## La$_2$PSb in P4/mmm
LDA results
average volume per atom: 29.8 Å^3/atom

## SnSi$_4$C$_5$ in Imm2
LDA results
average volume per atom: 11.1 Å^3/atom

## Zn$_2$MgSrF$_8$ in Cmmm, biaxial ε$_∥$ = +0.8%, (001) plane
PET-MAD-S 1.6 (machine-learned potential) results
average volume per atom: 13.2 Å^3/atom

## CsFr$_3$Br$_4$Cl$_4$ in Amm2
HSE06 results
average volume per atom: 45.7 Å^3/atom

## Ba2V3O9 in P21
HSE12 results
average volume per atom: 15.0 Å^3/atom
lab value: volume = 14.70 Å³/atom (diffraction)

## HfTiO4 in Pmn21
PBEsol results
average volume per atom: 9.3 Å^3/atom

## BiLiKRb in P2$_1$/m
MS0 results
average volume per atom: 39.3 Å^3/atom

## Ti2MoGa in P4/mmm
MS2 results
average volume per atom: 15.6 Å^3/atom

## ScRbTe$_2$ in R$\bar{3}$m
PBEsol results
average volume per atom: 32.8 Å^3/atom

## AlPtTa in F$\bar{4}$3m, uniaxially strained by -2.4% along [110]
LDA results
average volume per atom: 17.6 Å^3/atom

## CaPdRhGe2 in I-4m2
LAK results
average volume per atom: 19.0 Å^3/atom

## AuCuTlRbI$_4$ in C2, uniaxially strained by -0.5% along [100]
rev-vdW-DF2 results
average volume per atom: 38.7 Å^3/atom